Crystal	Space group	Case	Theory	Remark	Result	experimental value
cubic Co1 Pt3	Pm-3m	(111)-oriented surface, 8.8 Å film	SCAN+rVV10	-	E_vac − E_F 5.42 eV	-
rhombohedral As2 Ni2 O8 Sr1	R-3	neutral As-on-Ni antisite, 52-atom cell	DD-RSH-CAM	doubtful: the moment doesn't fit the electron count, so bands are partly filled on this k-mesh	calculated max. energy gap near E_F 4.578 eV; calculated electronic gap between occupied and empty levels 0.000 eV; total spin magnetic moment of the cell 14 Bohr magnetons; largest local magnetic moment (spin contribution) 1.853 Bohr magnetons	-
hexagonal ordered Na1.5Li0.5CO3	P-6m2	-	SevenNet-l3i5+D3(BJ) (machine-learned potential)	-	heat of formation -1.76 eV per atom	-
tetragonal As5 Sc1 Y4	I4/m	Ti incorporated on the Sc sublattice, 1 in 4	r2SCAN+SOC	-	density of states N(E) averaged over approximately E_F ± 0.4 eV 0.155 states/eV per atom	-
monoclinic O6 Pb1 Sn1 Sr2	P21/c	(010)-oriented surface, 11.8 Å film	DFT (r2SCAN)	-	specific surface energy 1.19 J/m²	-
Hf2InTe4	P2/m	neutral Te vacancy (5-fold site), 28-atom cell	DFT (PBEsol)	-	density of states N(E) averaged over approximately E_F ± 0.4 eV 0.445 states/eV per atom	-
orthorhombic Si1 Ti1 W1	Pnma	neutral Si-on-W antisite, 24-atom cell	hybrid DFT (HSE06)	-	density of states N(E) averaged over approximately E_F ± 0.4 eV 0.341 states/eV per atom	-
rhombohedral Co2 Ni2 Pd3	R3m	(11-20)-oriented surface, 5.2 Å film	DFT (PBEsol)	-	calculated E_gap 0.00 eV	-
tetragonal Sn1 Ta3	P4/mmm	-	DFT (LDA)	-	density of states N(E) averaged over approximately E_F ± 0.4 eV 0.722 states/eV per atom	-
cubic Mo1 Rh1 Zr2	Fm-3m	-	LAK	doubtful	density of states N(E) averaged over approximately E_F ± 0.4 eV 0.786 states/eV per atom	-
tetragonal Al3 Cu2 Rh1	P4/mmm	(110)-oriented surface, 10.7 Å film	DFT (r2SCAN)	-	mean distance to the closest neighbouring atom 2.527 Å; z_max − z_min of the slab's atomic positions 8.680 Å; minimum interatomic distance 2.456 Å	-
skippenite (Bi2Se2Te)	R-3m	-	HISS+SOC	-	calculated max. energy gap near E_F 0.374 eV; calculated electronic gap between occupied and empty levels 0.374 eV	Bi2Se2Te (alloy, R-3m): band gap = 0.25 eV (ARPES at 10-80 K)
Ca4Po3Te	Pm-3m	-	DFT (r2SCAN)	-	directionally averaged hole effective mass (harmonic mean) 0.284 m_0; modulus of rigidity (Hill average) 23.78 GPa; VRH Young's modulus 58.57 GPa; energy relative to the composition-weighted average of CaPo and CaTe in their Fm-3m forms 3.717 meV atom⁻¹; isotropic Poisson ratio (VRH) 0.232; v_L (polycrystal) 3.512 km s⁻¹	-
tetragonal F1 Mn1 O3 Sr2	P4/nmm	-	r2SCAN+rVV10	not the ground state	density of states N(E) averaged over approximately E_F ± 0.4 eV 0.135 states/eV per atom; spin polarization around the Fermi energy 100 %; largest local magnetic moment (spin contribution) 3.371 Bohr magnetons	-
Y2CuGa	-	(110) film, about 7 Å thick, with In for the outermost Ga	rev-vdW-DF2	-	E_vac − E_F 4.04 eV	-
monoclinic Al2 Ga3 Sr3	P21/m	neutral vacant Al site, 32-atom cell, from the pure elements	PET-MAD-S 1.6 (machine-learned potential)	-	defect formation enthalpy ΔH_f 1.46 eV	-
orthorhombic Cu2 S3 Si1	Cmc21	-	GW (G₀W₀@r2SCAN)	-	calculated max. energy gap near E_F 1.881 eV; calculated electronic gap between occupied and empty levels 1.881 eV	Cu2 S3 Si1 (Cc): band gap = 2.56 eV (powder)
face-centered cubic gold	-	substitutional W, 1 in 27	vdW-DF-cx	-	density of states N(E) averaged over approximately E_F ± 0.4 eV 0.512 states/eV per atom	-
tetragonal Al1 Fe1 Ge1	I4mm	neutral Al-on-Ge antisite, 27-atom cell	DFT (r2SCAN)	doubtful: the average over energy may be far from the value at the Fermi level itself, and can even change the other way	density of states N(E) averaged over approximately E_F ± 0.4 eV 0.163 states/eV per atom; spin polarization around the Fermi energy 83.62 %	-
orthorhombic Mo6 Nb1 Ta5	Immm	neutral Nb-on-Ta antisite (site 2 of 3), 24-atom cell	DFT (PBEsol)	-	density of states N(E) averaged over approximately E_F ± 0.4 eV 0.716 states/eV per atom	-
trigonal Pb2 Se1 Sn1 Te2	P3m1	neutral Se-on-Te antisite (next to 3 Pb and 3 Sn), 24-atom cell	rSCAN	-	calculated max. energy gap near E_F 0.470 eV; calculated electronic gap between occupied and empty levels 0.470 eV	-
triclinic ordered Sn0.5Si1.5GePbC2	P1	-	WC	-	density of states N(E) averaged over approximately E_F ± 0.4 eV 0.265 states/eV per atom	-
Hf5N4	I4/m	(101) surface, 11.5 Å film	hybrid DFT (HSE06)	-	density of states N(E) averaged over approximately E_F ± 0.2 eV 0.347 states/eV per atom	-
Ti2VO6	P42/mnm	neutral O vacancy (site 2 of 2), 36-atom cell, from the pure elements	DFT (PBEsol)	-	defect formation enthalpy ΔH_f 3.78 eV	-
Ba1 Co2 N2	-	(101)-oriented slab, about 8 Å thick (on the ordered crystal's own axes), with Fe for the outermost Co	WC	-	density of states N(E) averaged over approximately E_F ± 0.2 eV 0.573 states/eV per atom; spin polarization around the Fermi energy -12.04 %; largest local magnetic moment (spin contribution) 1.614 Bohr magnetons	-
monoclinic Au1 Cu3 Pd1	C2/c	(001)-oriented surface, 4.3 Å film	DFT (r2SCAN)	-	mean distance to the closest neighbouring atom 2.563 Å; z_max − z_min of the slab's atomic positions 2.391 Å; minimum interatomic distance 2.506 Å	-
monoclinic Cu2 Sc2 Si3	P21/m	neutral Cu-on-Sc antisite (12-fold site), 28-atom cell	DFT (r2SCAN)	-	average displacement of first-nearest-neighbor atoms away from the defect site -0.030 Å; greatest distance moved by any host atom 0.108 Å	-
trigonal Ba3 Mo1 O9 Y2	P-3m1	neutral vacant O site (6-fold site), 30-atom cell	DD-r2SCANH	doubtful: a hybrid seldom loses a moment, so this one has probably kept a false state from its start	calculated max. energy gap near E_F 2.226 eV; calculated electronic gap between occupied and empty levels 0.000 eV; total spin magnetic moment of the cell 0.000 Bohr magnetons; largest local magnetic moment (spin contribution) 0.231 Bohr magnetons	-
hexagonal Ga1 Mg1 Pd1	P-6m2	neutral Mg-on-Ga antisite, 36-atom cell, from the pure elements	optB88-vdW	doubtful: it includes the strain energy of another functional's geometry	defect formation enthalpy ΔH_f 0.23 eV	-
tetragonal Nb5 Te4	I4/m	Al incorporated on the Nb sublattice (7-fold site), 6.67% Al	r2SCAN+SOC	doubtful: the cells may differ in a second way, such as a distortion that only some of them made, so their differences needn't come from the stated change	density of states N(E) averaged over approximately E_F ± 0.4 eV 0.504 states/eV per atom	-
rhombohedral I6 In1 Na2 Y1	R3	neutral In-on-Na antisite (site 1 of 2), 30-atom cell, from the pure elements	MACE-MPA-0 (machine-learned potential)	-	defect formation enthalpy ΔH_f 1.72 eV	-
NaLi2Sc6Nb3N12	Fmm2	-	DFT (PBEsol)	-	V/N 10.9 Å³/atom	-